Calculated properties

FeP (space group Cmcm) by r2SCAN+SOC => volume 11 Å³ per atom [measured: FeP (Pna21): volume = 11.65 Å³/atom (diffraction)]
Li2Ba2BiAs (space group P-6m2) by DFT (PBEsol) => energy of formation -0.9 eV per atom
CaPbF6 (space group R-3) by AFQMC => cohesive energy 4.189 eV/atom
Ga3Al2P3N2 (space group R3m) by r2SCAN meta-GGA (remark: without LO-TO splitting) => top optical phonon 627 cm⁻¹
Sr4Sc4In3Ga (space group I4mm), -2% uniaxial strain along [110] by r2SCAN meta-GGA => calculated band gap 0.0 eV
Mo2C (space group P-3m1) by r2SCAN meta-GGA => volume 12 Å³ per atom
CuAlBr4 (space group I-4) by SOGGA => volume 28 Å³ per atom [measured: CuAlBr4 (P-42c): volume = 29.04 Å³/atom (293 K, diffraction)]
Zr2S2SeTe (space group P3m1), +1.5% biaxial strain in the (0001) plane by r2SCAN meta-GGA => density of states within about 0.2 eV of the Fermi level 0.223 states/eV per atom
Al2TeSe4 (space group I4/m), -3% uniaxial strain along [110] by GW (G0W0@HSE06) => calculated smallest direct gap 3.092 eV
Ca6S5Se (space group C2/m), -1% uniaxial strain along [100] by DFT (PBEsol) => lowest optical phonon at the zone centre (negative if imaginary) 126.3 cm⁻¹, mean electronic relative permittivity 5.332, long-wavelength refractive index (mean over directions) 2.309
YHfAl6 (space group P-6m2) by PBEsol+SOC => density of states within about 0.2 eV of the Fermi level 0.288 states/eV per atom
MnFeInGa (space group Pmmm), -1% biaxial strain in the (010) plane by r2SCAN meta-GGA => volume 15 Å³ per atom
InAlSb2 (space group R3m) by r2SCAN meta-GGA => lattice constant a 4.501 Å, lattice constant c 22.07 Å, density 4.957 g/cm³, mean distance to the nearest neighbour 2.715 Å, shortest distance from Sb to its first shell of neighbours 2.670 Å, longest distance from Sb to its first shell of neighbours 2.836 Å
Au4Al3 (space group I4/mmm), +5.4% shear strain between [110] and [001] by r2SCAN meta-GGA => density of states within about 0.2 eV of the Fermi level 0.148 states/eV per atom, energy relative to the unstrained cell 7.014 meV/atom, shear stress 2.756 GPa
Rb2TeBr4 (space group I4/mmm) by HLE17 => mean electron mass 1.11 electron masses
YTaAs (space group I4/mmm) by DFT (PBEsol) => density of states within about 0.2 eV of the Fermi level 0.629 states/eV per atom, shear modulus (Hill average) 67.05 GPa, Young's modulus (Hill average) 170.9 GPa, elastic constant C11 184.7 GPa, elastic constant C12 135.6 GPa, elastic constant C13 66.85 GPa
Nb6PtGa (space group Pm-3) by PET-OMat-S (machine-learned potential) => bulk modulus 165 GPa
LaIn2BiTe4 (space group P2/m), +2.4% biaxial strain in the (001) plane by HISS => energy relative to the unstrained cell 6.618 meV/atom, mean in-plane stress, positive in tension 1.203 GPa
AgGa2SbTe2 (space group I-4m2), on the lattice of AgGa2AsTe2 by r2SCAN meta-GGA (remark: without LO-TO splitting) => top optical phonon 244 cm⁻¹
K2CaSnS4 (space group P2/m) by BEEF-vdW => energy of formation -1.3 eV per atom
BaBiO2Br (space group I4mm) by GW (G0W0@r2SCAN) => calculated smallest direct gap 3.463 eV
LiCuZnSnS2Se2 (space group P1) by HSE06 hybrid DFT => energy of formation -0.8 eV per atom
La2PtCuN (space group P4/mmm) by MS-B86bl => volume 20 Å³ per atom
InGa2Te2 (space group R3m) by DFT (PBEsol) => energy of formation -0.2 eV per atom
WHfMoO6 (space group P1) by PBEsol+DMFT (remark: not the ground state) => largest lasting moment of a d shell in the paramagnet 1.349 μB, largest instantaneous moment of a d shell 1.919 μB
PSeCl (space group P3m1) by r2SCAN+D3(BJ) => calculated smallest direct gap 1.142 eV
Zn5SSe3Te (space group R3m) by vdW-DF-C09 (remark: doubtful: it includes the strain energy of another functional's geometry) => energy of formation -0.4 eV per atom
Ba3V2O8 (space group R-3m) by HSE06+BSE => binding energy of the lowest direct exciton 1.961 eV, energy of the lowest bright exciton 4.025 eV, refractive index at 589 nm with excitons 2.000
YCrF6 (space group R-3) by DFT (PBEsol) (remark: without LO-TO splitting) => top optical phonon 641 cm⁻¹
La3ZnIn2 (space group P4/mmm) by optB88-vdW => volume 29 Å³ per atom
ordered Ba0.5Sr0.5Bi5 (space group C2/m) by DFT (PBEsol) => density of states within about 0.4 eV of the Fermi level 0.521 states/eV per atom, highest zone-centre vibration of the computed cell 119.9 cm⁻¹, energy of mixing from BaBi5 and SrBi5 in the Immm structure -0.357 meV/atom
LuCuO2 (space group P63/mmc), -1.5% biaxial strain in the (10-10) plane by MS0 => energy relative to the unstrained cell 7.958 meV/atom, mean in-plane stress, positive in tension -4.196 GPa